Computed values

Crystal & Space group & System & Functional & Remark & Result & expt. \\
\hline
Pb4S3Se & P2/c & - & optB86b-vdW & doubtful: it includes the strain energy of another functional's geometry & relative energy vs. I4/mmm ordering -3.243 meV atom⁻¹ & - \\
Al8Te2Se3S3 & P3m1 & - & MACE-MPA-0+D3(BJ) (machine-learned potential) & without LO-TO splitting & highest-frequency Γ mode without LO–TO splitting 411 cm-1 & - \\
Ba$_{3}$HfTi$_{2}$O$_{9}$ & Pmm2 & (100) plane strained biaxially by +2.4%, remaining dimensions unchanged & PET-OMat-S (machine-learned potential) & - & strain energy E$_{s}$ 13.48 meV atom⁻¹; mean biaxial stress (tension positive) 5.984 GPa & - \\
ordered Sr$_{0.5}$Ca$_{0.5}$HfO$_{3}$ & P4/mmm & - & MACE-MPA-0 (machine-learned potential) & - & mean atomic volume 14.0 Å³/atom & - \\
ordered Mg$_{0.5}$Cd$_{0.5}$S$_{0.5}$Se$_{0.5}$ & P3m1 & uniaxial strain ∥ [11$\bar{2}$0]: +1.2% & PBEsol & - & mean atomic volume 25.5 Å³/atom & - \\
ordered AlP$_{0.2}$As$_{0.8}$ & R3m & (0001) biaxial strain, ε = +1% & HSE06 & - & computed band gap E$_{g}$ 2.07 eV & - \\
RbAg$_{2}$SbTe$_{4}$ & I$\bar{4}$2m & - & PBEsol & - & formation energy per atom -0.15 eV per atom & - \\
Ag₂AuNbO₄ & P6̄m2 & - & PBE & - & computed band gap E$_{g}$ 0.00 eV & - \\
TaPO & C2/m & - & PBEsol & - & P-site bond distance averaged over the first neighbor shell 2.482 angstrom & - \\
InTe & R3m & - & SevenNet-0+D3(BJ) (machine-learned potential) & - & C$_{44}$ 3.17 GPa & - \\
Ge & Cmcm & - & GFN1-xTB (tight binding) & - & B$_{0}$ 61 GPa & Ge (Fd-3m): bulk modulus = 76 GPa (isotropic aggregate from single-crystal elastic data) \\
V5Ni3Ga18 & Cm & - & PBE & - & formation energy per atom -0.11 eV per atom & - \\
rutile GeO2 & P42/mnm & at 12 GPa & PBEsol & - & mean atomic volume 9.0 Å³/atom & GeO2 (P42/mnm) at ambient pressure: volume = 9.22 Å³/atom (diffraction) \\
ZnNiPCl & I$\bar{4}$m2 & - & PBE & - & cell length a 4.629 angstrom; unit-cell parameter c 12.74 angstrom; ρ$_{calc}$ 4.635 g/cm3; ⟨d$_{NN}$⟩ 2.358 angstrom; smallest first-neighbour distance of zinc 2.338 angstrom; longest Zn–neighbour distance in the first coordination sphere 2.734 angstrom & - \\
MgSnO$_{2}$ & P4mm & at the lattice parameters of CdSnO$_{2}$ & PBE+D3(BJ) & - & ⟨d$_{NN}$⟩ 2.086 angstrom; average distance from the Mg site to its 4 nearest neighbors 2.030 angstrom & - \\
ordered Hf$_{0.5}$Zr$_{0.5}$O$_{2}$ & P$\bar{4}$m2 & - & HSE06 & - & computed smallest direct gap 6.059 eV & - \\